Computed values

| Crystal | Space group | Case | experiment | Method | Result |
|---|---|---|---|---|---|
| MgIn₂GeN₄ | I4̄, no. 82 | - | - | vdW-DF-cx | theoretical smallest direct gap 0.812 eV |
| NbSiAs | P4/nmm, no. 129 | -1% biaxial strain in the (001) plane | unstrained NbSiAs (P4/nmm): volume = 16.04 Å³/atom (diffraction) | r²SCAN | volume 16 Å³ per atom |
| fcc iridium | Fm3̄m, no. 225 | +2.25% shear strain between [001] and [110] | unstrained Ir (fcc, Fm-3m): electron–phonon coupling constant = 0.35 | r²SCAN | electron-phonon coupling constant λ 0.437; electrons' mean free path at 300 K 8.373 nm |
| antifluorite sodium telluride | - | -2% uniaxial strain along [001] | - | r²SCAN | energy relative to the unstrained cell 1.469 meV/atom; uniaxial stress, positive in tension -0.544 GPa |
| L21 TiCu₂In | - | - | volume = 15.05 Å³/atom (diffraction) | r²SCAN | volume 15 Å³ per atom |
| TaNbC₂ | P4/mmm, no. 123 | - | - | r²SCAN | lowest optical phonon at the zone centre (negative if imaginary) 178.8 cm⁻¹ |
| Ba₂SrHg₃ | P3̄m1, no. 164 | - | - | LDA | volume 31 Å³ per atom |
| wurtzite zinc oxide | P6₃mc, no. 186 | at 4 GPa | ZnO (P63mc) at ambient pressure: volume = 11.90 Å³/atom (298 K, diffraction) | Tersoff (force field) | volume 11 Å³ per atom |